Computed values

We ran DFT (r2SCAN) on beta-cristobalite SiO2 (No. 122) and found that its mean atomic volume is 14.9 Å^3/atom. As measured, SiO2 (P3221) has a volume of 12.54 Å³/atom (diffraction).
When monoclinic W2MoSi6 (No. 12) is calculated with MACE-MPA-0 (machine-learned potential), the lowest zone-centre optic mode frequency (negative when imaginary) is 118.0 cm⁻¹.
When rhombohedral Ga2O3 (No. 148) (+1.2% axial strain in the [0001] direction) is calculated with DFT (PBEsol), the unit-cell edge length a is 5.025 Å, the c-axis lattice parameter is 14.07 Å, the theoretical density is 6.070 g/cm3, the avg. NN distance r_NN is 1.922 Å, the shortest O nearest-neighbour distance is 1.902 Å and the longest center-to-vertex distance in the O coordination polyhedron is 2.148 Å. As measured, unstrained Ga2O3 (corundum, R-3c) has a density of 6.44 g/cm³ (calculated from unit cell).
When RbYCdN2 (Ima2) is calculated with DFT (PBEsol), the mean atomic volume is 23.8 Å^3/atom.
When scheelite-type CaMoO4 (under biaxial strain of -0.5% in the (001) plane) is calculated with DFT (r2SCAN), the unit-cell edge length a is 5.200 Å, the c-axis lattice parameter is 11.43 Å, the theoretical density is 4.300 g/cm3, the avg. NN distance r_NN is 1.887 Å, the shortest O nearest-neighbour distance is 1.776 Å and the longest center-to-vertex distance in the O coordination polyhedron is 1.776 Å. In the lab, unstrained CaMoO4 (scheelite, I41/a) shows a = 5.226, c = 11.43 Å (298 K, X-ray diffraction). In the lab, unstrained CaMoO4 (tetragonal 4/m, I41/a) shows a density of 4255 kg/m³, or 4.255 g/cm³ (single crystal).
When a sheet of HfSn2S5Se (biaxially strained in plane by +0.75%) is calculated with DFT (r2SCAN) (remark: doubtful), the E_vac − E_CBM is 5.61 eV.
When orthorhombic In2Ga3TiSb6 (No. 25) is calculated with PET-OMat-S (machine-learned potential), the ΔH_f is -0.05 eV atom⁻¹.
When hexagonal KCaCO3F (No. 187) is calculated with B3LYP, the theoretical E_g (direct) is 6.331 eV.
We ran MACE-MPA-0 (machine-learned potential) on monoclinic Ta2SbAsS10 (No. 6) (external pressure of 10 GPa) and found that its mean atomic volume is 18.4 Å^3/atom.
When tetragonal ordered Ge0.25Sn0.75 (No. 115) is calculated with GFN1-xTB (tight binding), the bulk modulus B is 62 GPa.
We ran PBE+D3(BJ) on hexagonal WNb3S8 (No. 187) (under biaxial strain of +2% in the (0001) plane) and found that its strain-induced change in total energy is 10.69 meV per atom and its average of the two in-plane principal stresses (tension taken as positive) is 4.763 GPa.
We ran DFT (PBE) on Li2Co3NbO8 (R-3m) (-2% uniaxial strain along [1-100]) and found that its strain-induced change in total energy is 2.347 meV per atom and its uniaxial normal stress (compression negative) is -3.565 GPa.
When rhombohedral ordered Sn0.1Ge0.2Si0.7 (No. 160) is calculated with PET-OMat-S (machine-learned potential), the bulk modulus B is 73 GPa.
When CuAu-ordered Al0.5In0.5As (No. 115) (under biaxial strain of +1.2% in the (001) plane) is calculated with HSE06@PBE, the theoretical E_g (direct) is 1.355 eV.
When monoclinic KCrAs2O7 (No. 5) (under biaxial strain of -4.5% in the (001) plane) is calculated with DFT (PBEsol) (remark: doubtful: the cells may differ in a second way, such as a distortion that only some of them made, so their differences needn't come from the stated change), the perpendicular strain ε_⊥ along the (001) normal is 11.38 %.
We ran DFT (PBEsol) on orthorhombic VNbO4 (No. 65) and found that its mean atomic volume is 10.8 Å^3/atom.